Calculated properties

Ag2 Ge2 O3 [R-3m, No. 166], pressurized to 3 GPa | DFT-PBEsol | calculated lowest direct bandgap: 0.645 eV
Hf1 O6 Si2 [C2, No. 5] | hybrid DFT (HSE06) | calculated lowest direct bandgap: 6.961 eV
O6 Si2 Ti1 [C222, No. 21], -2% (001) biaxial strain | DFT-PBE | calculated lowest direct bandgap: 4.170 eV
Mo1 S1 Te1 [R3m, No. 160], pressurized to 1 GPa | DFT (LDA) | calculated lowest direct bandgap: 1.543 eV
B20 cobalt monosilicide, -1% (001) biaxial strain | PBEsol0 | calculated lowest direct bandgap: 0.827 eV
M'-yttrium orthotantalate [P2/c, No. 13], +1.5% (100) biaxial strain | DFT (LDA) | calculated lowest direct bandgap: 4.344 eV [lab value: unstrained YTaO4 (C2/c): optical gap = 5.0 eV (single crystal, absorption edge from Tauc plots of polarized transmittance)]
Hg3 Mg1 Te5 Zn1 [Cm, No. 8], keeping the MgCd<sub>3</sub>ZnTe<sub>5</sub> lattice | optB86b-vdW (remark: doubtful: the gap is so narrow that the bands may be crossed or inverted) | calculated lowest direct bandgap: 0.088 eV
Pb1 S6 Sr1 Zr2 [Pmm2, No. 25] | DFT (r2SCAN) | calculated lowest direct bandgap: 1.255 eV
Mg3 O4 Zn1 [Pmm2, No. 25], +0.75% (010) biaxial strain | DFT-PBE | calculated lowest direct bandgap: 2.903 eV
Na2 Nb1 O6 Ta1 [P4/mmm, No. 123] | DFT-PBEsol | calculated lowest direct bandgap: 2.002 eV
Sb2 Sn1 Te4, 2D sheet | PBE0@PBE | calculated lowest direct bandgap: 1.364 eV
LaCuOTe [P4/nmm] | GW (G0W0 from PBE) | calculated lowest direct bandgap: 2.425 eV [lab value: band gap = 2.4 eV (powder, optical measurement)]
Pt1 S2 Se2 Ti1 [P2/m, No. 10], keeping the ZrPtS<sub>2</sub>Se<sub>2</sub> lattice | hybrid DFT (HSE06) | calculated lowest direct bandgap: 0.949 eV
Mo1 Se1 Te1, 2D sheet | hybrid DFT (HSE06) | calculated lowest direct bandgap: 1.757 eV
Ga1 Li4 Se8 Y3 [R3m, No. 160] | HSE06@PBE | calculated lowest direct bandgap: 1.505 eV
Ga2 In1 O6 Y1 [P-3m1, No. 164], keeping the ScInGa<sub>2</sub>O<sub>6</sub> lattice | HSEsol | calculated lowest direct bandgap: 4.255 eV
Se5 Te3 W4 [P3m1, No. 156], uniaxial strain ∥ [1-100]: -0.5% | r2SCAN+rVV10 | calculated lowest direct bandgap: 1.060 eV
bismuth orthoniobate (BiNbO<sub>4</sub>) [I-4m2, No. 119], pressurized to 5 GPa | DFT (r2SCAN) | calculated lowest direct bandgap: 1.971 eV [lab value: BiNbO4 (P-1): optical gap = 3.36 eV (at an unstated temperature, by diffuse reflectance, on a polycrystal)]
O8 Si2 Ta1 Y1 [I-4m2, No. 119], shear strain of +1.5% between the [001] and [110] directions | mBJ | calculated lowest direct bandgap: 4.946 eV
S3 Se1 Sn2 [Pmc2<sub>1</sub>, No. 26], uniaxial strain ∥ [010]: +2% | HSE06@PBE | calculated lowest direct bandgap: 1.584 eV
W4S7Se [P3m1], at 0.5 GPa | GFN1-xTB (tight binding) | calculated lowest direct bandgap: 1.528 eV
WTeSe, sheet, +0.75% biaxial strain in its plane | HSE03 | calculated lowest direct bandgap: 1.700 eV
Ge2ZrSiO6 [Amm2] | r2SCAN+rVV10 | calculated lowest direct bandgap: 3.445 eV
S4 Se2 Sn3, 2D sheet | DFT-PBEsol | calculated lowest direct bandgap: 0.966 eV